[AM05] K₂IrBr₆ (Fm3̄m): volume per atom = 31 Å³/atom
[optB88-vdW] L12 TiPt₃ (Pm3̄m), [001] axis strained uniaxially by +1%: volume per atom = 15 Å³/atom; vs measured: unstrained TiPt3 (Pm-3m): volume 14.80 Å³/atom (diffraction)
[rVV10] C₆H₁₆O₁₄ (P1̄), -1% (001) biaxial strain: volume per atom = 7 Å³/atom; vs measured: unstrained C6H16O14 (P-1): volume 7.50 Å³/atom (295 K, diffraction)
[rev-vdW-DF2] HgCN₂ (P2₁/c): volume per atom = 16 Å³/atom; vs measured: volume 15.25 Å³/atom (diffraction)